Simulation summary

With r2SCAN meta-GGA, we obtain for CaSiN2 (space group Cmce) an average volume per atom of 12.6 Å3/atom. In the lab, CaSiN2 (Pbca) shows a volume of 12.11 Å³/atom (150 K, diffraction).